First-principles data

* CdSn5S6 (C2/m): WC (remark: doubtful: it includes the strain energy of another functional's geometry) enthalpy of formation -0.52 eV per atom
* BaLaAu4 (I-4m2): PBEsol enthalpy of formation -0.65 eV per atom
* ZrTa5Ru6 (P2/m): r2SCAN+SOC (remark: doubtful: it includes the strain energy of another functional's geometry) enthalpy of formation -0.43 eV per atom
* SrNiCu2Ga4 (R-3m): SevenNet-0 (machine-learned potential) enthalpy of formation -0.32 eV per atom
* ordered InSbSe1.5Te1.5 (P1): PBEsol+D3(BJ) (remark: doubtful: it includes the strain energy of another functional's geometry) enthalpy of formation -0.21 eV per atom
* HfTi2SiO8 (Cmm2): rMS-RPBEl (remark: doubtful: it includes the strain energy of another functional's geometry) enthalpy of formation -2.83 eV per atom
* Ba2Au3Ge (Pmm2): PBEsol enthalpy of formation -0.65 eV per atom
* Hf4Zr3C2N5 (I4mm): r2SCAN enthalpy of formation -1.73 eV per atom
* Ta2IrAl3 (P63/mmc): PBEsol enthalpy of formation -0.56 eV per atom
* PdIn (C2/m): HSE06 (remark: doubtful: it includes the strain energy of another functional's geometry) enthalpy of formation -0.69 eV per atom [observed: PdIn (Pm-3m): formation enthalpy = -122.8 kJ/mol, or -0.6364 eV/atom (powder, 320 K, liquid-tin solution calorimetry)]
* NbB3 (C2/c): r2SCAN+rVV10+SOC (remark: doubtful: it includes the strain energy of another functional's geometry) enthalpy of formation -0.53 eV per atom
* LiMgLa2Rh2Si4 (C222): r2SCAN+SOC enthalpy of formation -0.77 eV per atom
* SrCaAuAsO6 (Cm): HSE06 enthalpy of formation -1.75 eV per atom
* Sc2Pt2In (P4/mbm): PBEsol enthalpy of formation -1.05 eV per atom
* HfTi2Sb (Cmcm): r2SCAN+SOC (remark: doubtful: it includes the strain energy of another functional's geometry) enthalpy of formation -0.46 eV per atom
* monoclinic WO3 (P21/c): rVV10 (remark: doubtful: it includes the strain energy of another functional's geometry) enthalpy of formation -2.31 eV per atom [observed: formation enthalpy = -842.7 kJ/mol (monoclinic, 298 K)]
* AgCu2AsS4 (Pmn21): HSE06 enthalpy of formation -0.26 eV per atom
* Ba2CdP2 (Cmc21): vdW-DF-C09 (remark: doubtful: it includes the strain energy of another functional's geometry) enthalpy of formation -1.00 eV per atom
* Cd2Si2P3As (C2): HSE06 enthalpy of formation -0.25 eV per atom
* Sr2Pd4ZnSi3 (P-4m2): PBEsol enthalpy of formation -0.74 eV per atom
* Fe6Pt5Ni (Immm): PBEsol enthalpy of formation -0.17 eV per atom
* Cu2SnTeS2 (Cc): PBEsol enthalpy of formation -0.27 eV per atom
* Mn2FePtNi6Pd2 (P1): r2SCAN+rVV10 (remark: doubtful: it includes the strain energy of another functional's geometry) enthalpy of formation -0.22 eV per atom
* CoS2Cl2 (C2/m): LDA (remark: doubtful: it includes the strain energy of another functional's geometry) enthalpy of formation -0.70 eV per atom
* Ba3LiZn2Cd3Ga6 (C2): HSE06 (remark: doubtful: it includes the strain energy of another functional's geometry) enthalpy of formation -0.34 eV per atom
* SrCaCoMoO6 (I-4): r2SCAN enthalpy of formation -2.53 eV per atom
* ZrTiPdIn (P4mm): r2SCAN enthalpy of formation -0.43 eV per atom
* ordered Sc5Ag4Sn0.5Si0.5 (I4/mmm): HSE06 enthalpy of formation -0.34 eV per atom
* ordered InAs0.4Sb0.6 (Cm): PBEsol enthalpy of formation -0.11 eV per atom
* GeRhTe3 (R-3), atomically thin sheet, 1 layer: MACE-MPA-0 (machine-learned potential) (remark: doubtful: it includes the strain energy of another functional's geometry) enthalpy of formation -0.24 eV per atom
* In3NAsSb (Cm): PET-OMat-S (machine-learned potential) enthalpy of formation 0.03 eV per atom
* NbVMoSi (Ama2): rev-vdW-DF2 (remark: doubtful: it includes the strain energy of another functional's geometry) enthalpy of formation -0.40 eV per atom